Calculated properties

DFT-PBEsol predicts that Ba₅Ga₅Sn (P6̄m2) (+3.6% biaxial strain in the (0001) plane) has a D(E) averaged from about 0.4 eV below to about 0.4 eV above E_F of 0.431 states/eV per atom and an avg. in-plane stress (+ = tension) of 1.475 GPa.
In experiments on GeMgMn (P4/nmm), the volume is 17.14 Å³/atom (diffraction). DFT-PBEsol gives GeMgMn (P4/nmm) an average volume per atom of 15.7 A^3/atom.
HSE06+D3 predicts that C10H10O4S2 (P-1) (at 6 GPa) has a longest center-to-vertex distance in the H coordination polyhedron of 1.090 Å and a volume change of -19.40 %.
DFT-PBEsol gives Cr₂FeO₈Sr (P3̄m1) (+2% uniaxial strain along [11-20]) an average volume per atom of 14.1 A^3/atom.
r²SCAN-L predicts that L12 Cu₃Pt (remark: doubtful) has an avg. Fermi velocity v_F of 5.480 10⁵ m/s.
MACE-MPA-0 (machine-learned potential) predicts that PbZn4S5 (I4/mmm) has a wavenumber of the lowest-lying optical phonon at the Brillouin zone centre (negative if imaginary) of -140.1 1/cm.
WC predicts that Au₂Cu (Cmmm) has a calculated energy gap of 0.00 eV.
Experiment gives unstrained SrTiO3 (cubic perovskite, Pm-3m) a smallest direct gap of 3.77 eV (single crystal, 300 K, spectroscopic ellipsometry). hybrid DFT (HSE06) gives cubic SrTiO3 (Pm-3m) (+2.4% biaxial strain in the (111) plane, other dimensions held) a calculated minimum vertical band gap of 3.481 eV.
DFT-PBEsol predicts that LaSi₂Zn (P2₁/m) has a formation energy of -0.54 eV atom⁻¹.
WC gives NbSe (Cmcm) a D(E) averaged from about 0.4 eV below to about 0.4 eV above E_F of 0.718 states/eV per atom.
rev-vdW-DF2 gives AuP₂ScSe₆ (P3̄1c) an average electron effective mass of 0.23 m_0.
DFT (r2SCAN) predicts that In6GaAs2Sb5 (R3m) has a formation energy of -0.24 eV atom⁻¹.
optPBE-vdW predicts that ordered SrSn₀.₇₅Si₀.₂₅ (Pmm2) has a D(E) averaged from about 0.2 eV below to about 0.2 eV above E_F of 0.423 states/eV per atom.
DFT (r2SCAN) gives Ag₄Ca₂GaZn₃ (P4̄m2) a formation energy of -0.22 eV atom⁻¹.
DFT-PBEsol gives Ce2CuRh5B2 (I4/mmm) a largest single-site spin moment (m_max) of 0.222 μB.
DFT (r2SCAN) gives Co₂Fe₄Ti₇ (C2/m) (remark: doubtful) a D(E) averaged from about 0.4 eV below to about 0.4 eV above E_F of 0.909 states/eV per atom, a near-E_F spin polarization of 1.17 % and a largest single-site spin moment (m_max) of 2.345 μB.